First-principles data

compound	space group	method	cell volume per atom [Å^3/atom]	measured
La2Ni2SiAs	P-6m2	HSE06	21	-
HfZr3C4	I4/mmm	r²SCAN	13	-
C54 TiSi2	Fddd	r²SCAN	14	volume 14.14 Å³/atom (diffraction)
ordered Hf1.5Zr0.5NbN3	P-6m2	MACE-MPA-0 (machine-learned potential)	11	-